Calculated properties

When β-FeB (Pnma) (spins ferromagnetic) is calculated with DFT-LDA, the volume is 7.6 Å³ per atom. Measurements on FeB (Pnma) find a volume of 8.23 Å³/atom (300 K, diffraction).
When Si2GeSn (P3m1) (-3% biaxial strain in the (0001) plane) is calculated with PET-OMAD-S (machine-learned potential), the volume is 22.9 Å³ per atom.
We ran DFT (PBEsol) on Ti2CaSrO6 (Fm-3m) and found that its volume is 11.6 Å³ per atom.
We ran PET-OMat-S (machine-learned potential) on AuIn2Sb2 (C2/c) and found that its volume is 25.8 Å³ per atom.
When VNaO2 (C2/m) is calculated with PET-OMat-S (machine-learned potential), the volume is 11.1 Å³ per atom.
When rutile-type ZrO2 (P42/mnm) (+2.4% biaxial strain in the (100) plane) is calculated with PET-OMat-S+D3(BJ) (machine-learned potential), the volume is 13.1 Å³ per atom. Measurements on unstrained ZrO2 (P21/c) find a volume of 11.73 Å³/atom (298 K, diffraction).
When AgNaO (F-43m) (+1% biaxial strain in the (001) plane) is calculated with PET-MAD-S 1.6 (machine-learned potential), the volume is 14.9 Å³ per atom. When unstrained AgNaO (I-4m2) is measured, the volume is 17.37 Å³/atom (diffraction).
When AlGa2As3 (P63mc) is calculated with GFN1-xTB (tight binding), the volume is 23.2 Å³ per atom.
When InAg (P4/mmm) (+3% biaxial strain in the (110) plane) is calculated with DFT (r2SCAN), the volume is 20.9 Å³ per atom.
We ran r2SCAN+D3(BJ) on CdZn3Te4 (P-43m) and found that its volume is 29.6 Å³ per atom.
When tetragonal CsO2 (I4/mmm) (-3.6% biaxial strain in the (001) plane) is calculated with DFT-LDA, the volume is 19.5 Å³ per atom. When unstrained CsO2 (I4/mmm) is measured, the volume is 24.55 Å³/atom (diffraction).
We ran PBE+D3(BJ) on BiSn (Fm-3m) and found that its volume is 31.3 Å³ per atom.
We ran non-SCC DFTB (tight binding) on SiO2 (P1) (-0.5% biaxial strain in the (001) plane) and found that its volume is 16.1 Å³ per atom. When unstrained SiO2 (P1) is measured, the volume is 14.74 Å³/atom (diffraction).
When GeSiO4 (Cmmm) (-1.6% uniaxial strain along [100]) is calculated with PET-OMAD-S (machine-learned potential), the volume is 8.5 Å³ per atom.
When NbNaO2 (P63/mmc) is calculated with DFT (r2SCAN), the volume is 11.0 Å³ per atom. When it is measured, the volume is 11.01 Å³/atom (diffraction).
We ran PBE+D3(BJ) on Mo3ReS4Se4 (P3m1) (+1% biaxial strain in the (0001) plane) and found that its volume is 18.5 Å³ per atom.
We ran DFT (PBE) on Mo2WNb2 (I4/mmm) (-4.5% uniaxial strain along [100]) and found that its volume is 16.3 Å³ per atom.
We ran DFT-LDA on Fe (Fm-3m) and found that its volume is 9.6 Å³ per atom. In the lab, Fe (Fm-3m) shows a volume of 11.58 Å³/atom (diffraction).
We ran SevenNet-l3i5+D3(BJ) (machine-learned potential) on BiAgO2 (P4mm) and found that its volume is 15.2 Å³ per atom.
We ran DFT (PBEsol) on TaZr2N3 (I4/mmm) (+3% uniaxial strain along [100]) and found that its volume is 11.4 Å³ per atom.
We ran DFT (PBEsol) on Co3ZnC (Pm-3m) and found that its volume is 10.0 Å³ per atom.
We ran MACE-MPA-0 (machine-learned potential) on PdCoSi2 (P21/m) and found that its volume is 13.1 Å³ per atom.
When Pb2Ge5C (P3m1) is calculated with MACE-MPA-0 (machine-learned potential), the volume is 24.2 Å³ per atom.
We ran DFT-LDA on W (Im-3m) and found that its volume is 15.5 Å³ per atom. As measured, W (Im-3m) has a volume of 15.85 Å³/atom (298 K, diffraction).